Simulation summary

Within rSCAN, tetragonal tungsten silicide is found to have a near-Fermi-level density of states (DOS, window half-width ≈ 0.2 eV) of 0.069 states/eV per atom. Within PW91, Lu2YLaO6 (No. 6) (remark: doubtful: it includes the strain energy of another functional's geometry) is found to have a formation energy from the elements of -3.54 eV/atom. Within optB88-vdW, BaGeCl4 (No. 129) is found to have a formation energy from the elements of -1.96 eV/atom. Within GGA-PBE, WLi6O6 (No. 148) is found to have a unit-cell edge length a of 5.742 angstrom, a length of lattice vector c of 13.70 angstrom, a mass per unit volume of 4.093 g/cc and an average nearest-neighbor distance ⟨dNN⟩ of 1.920 angstrom. CeN2 (No. 225) (at 6 GPa) was studied in PW91, where its calculated band gap equals 0.00 eV. Within GGA-PBE, K2MoO4 (potassium molybdate(VI)) (No. 227) is found to have a volume of 18.2 Å³ per atom. In experiments on K2MoO4 (C2/m), the volume is 18.21 Å³/atom (diffraction). PbGe7 (No. 25) was studied in PET-MAD-S 1.6 (machine-learned potential), where its polycrystalline shear modulus in the Voigt-Reuss-Hill approximation equals 30.66 GPa and its polycrystalline Young's modulus (Hill) equals 77.48 GPa. Within GGA-PBE, TaZrHf2O8 (No. 25) (+1% biaxial strain in the (001) plane) is found to have a unit-cell edge length a of 3.629 angstrom, a unit-cell edge length b of 3.632 angstrom, a length of lattice vector c of 10.33 angstrom, a mass per unit volume of 9.231 g/cc, an average nearest-neighbor distance ⟨dNN⟩ of 2.075 angstrom and a distance from tantalum to the closest atom in its first coordination shell of 2.054 angstrom. A freestanding sheet of InS (indium(II) sulfide) was studied in HSE06@PBE, where its calculated minimum direct band gap equals 2.564 eV. Within GGA-PBEsol, hcp Zn (P63/mmc) (remark: without LO-TO splitting) is found to have a maximum zone-center phonon frequency (no LO-TO splitting) of 159 1/cm. Experimentally, Zn (P63/mmc) has a highest zone-centre phonon of 4.57 THz, or 152 cm⁻¹ (hcp, 80 K, Γ3+ mode). Within MACE-MPA-0 (machine-learned potential), PaN (protactinium mononitride) (No. 186) is found to have a formation energy from the elements of -1.16 eV/atom. Ge2Au2Te5 (P-3m1) was studied in LAK (remark: doubtful: it includes the strain energy of another functional's geometry), where its formation energy from the elements equals 0.09 eV/atom.